DFT-LDA run on AlInO3 (R3c, no. 161) finished: bulk modulus = 194 GPa
GLLB-SC run on BaIn2Te4, 2D slab, at the lattice parameters of BaBi2Te4 finished: computed band gap = 1.5 eV
GGA-PBE run on TiNbC2 (P4/mmm, no. 123), P = 4.5 GPa finished: density of states within about 0.2 eV of the Fermi level = 0.320 states/eV per atom, mean Fermi velocity = 6.270 10⁵ m/s
GGA-PBEsol run on BiVBr6, 2D slab, ε_xx = +3%, other strain components zero, x ∥ shortest lattice vector finished: electron affinity = 5.5 eV
GGA-PBE run on Er2V4Al3C3 (Cmcm, no. 63) finished: volume = 14 Å³/atom
rev-vdW-DF2 run on PbTiO3 (Amm2, no. 38) finished: volume = 13 Å³/atom; vs measured: PbTiO3 (P4mm): volume 12.67 Å³/atom (158 K, diffraction)
PBE+U run on Eu8CoGa3 (P63mc, no. 186) finished: volume = 32 Å³/atom
PBE+D3(BJ) run on WTaSe3Te (P3m1, no. 156) finished: formation energy = -0.5 eV/atom
GGA-PBEsol run on PtVSi (P63/mmc, no. 194), (0001)-plane biaxial strain: +1.5%, cell clamped out of plane finished: net magnetic moment = 0.2 μB/atom
r²SCAN run on C54 TiGe2 (Fddd), -2.25% biaxial strain in the (001) plane, other dimensions held finished: mean distance to the nearest neighbour = 2.603 Å, shortest distance from Ge to its first shell of neighbours = 2.603 Å, longest distance from Ge to its first shell of neighbours = 2.840 Å
PET-OMat-S (machine-learned potential) run on PbZrO3 (Pm-3m, no. 221), P = 6 GPa finished: volume = 14 Å³/atom; vs measured: PbZrO3 (Pbam) at ambient pressure: volume 14.27 Å³/atom (100 K, diffraction)
r²SCAN run on Cr2O3 (R-3c), +2% biaxial strain in the (10-10) plane, other dimensions held finished: net magnetic moment = 0.0 μB/atom
GGA-PBEsol run on K2PtF4 (I4/mmm, no. 139), at the lattice parameters of K2NiF4 finished: mean distance to the nearest neighbour = 2.170 Å, mean distance from the Pt site to its 6 nearest neighbours = 2.070 Å
revPBE run on MgSiSb2 (R-3m, no. 166) finished: density of states within about 0.2 eV of the Fermi level = 0.549 states/eV per atom, mean Fermi velocity = 6.963 10⁵ m/s
PBE+D3(BJ) run on β-PbO (Pbcm) finished: mean electron effective mass = 0.31 m_e
SevenNet-0 (machine-learned potential) run on TiTaCo6 (P4/mmm, no. 123) finished: shear modulus (Hill average) = 59.64 GPa, Young's modulus (Hill average) = 162.6 GPa, elastic constant C11 = 240.5 GPa, elastic constant C12 = 176.3 GPa, elastic constant C13 = 177.8 GPa, elastic constant C33 = 234.0 GPa
LDA+U run on half-Heusler LuPtBi (F-43m, no. 216) finished: density of states within about 0.2 eV of the Fermi level = 0.060 states/eV per atom
SCAN run on CsLuMn2O6 (P-6m2), at 6 GPa finished: net magnetic moment = 0.6 μB/atom
GGA-PBEsol run on Mg3PSb (P3m1, no. 156), P = 2 GPa (remark: without LO-TO splitting) finished: highest zone-center phonon frequency = 314 cm-1
PET-MAD-S 1.6 (machine-learned potential) run on Ag3In3GaSb (Pm, no. 6) finished: lowest optical phonon at the zone centre (negative if imaginary) = 34.17 cm⁻¹
MS2 run on NiO (R-3m, no. 166), (11-20)-plane biaxial strain: +3% finished: net magnetic moment = 0.0 μB/atom
r²SCAN run on In4Ga2P3As3 (Cm), -2% uniaxial strain along [001] finished: longest distance from P to its first shell of neighbours = 2.581 Å, mean transverse strain = 0.696 %
r²SCAN run on Zn3FeBr8, 2D slab finished: density of states within about 0.2 eV of the Fermi level = 0.437 states/eV per atom, spin polarisation near the Fermi level = -100 %, largest spin moment on one atom = 3.581 μB
PBE+D3(BJ) run on InGaO3 (R-3, no. 148) finished: computed smallest direct gap = 1.633 eV; vs measured: InGaO3 (β-Ga2O3 type, C2/m): band gap 3.3 eV (approximate)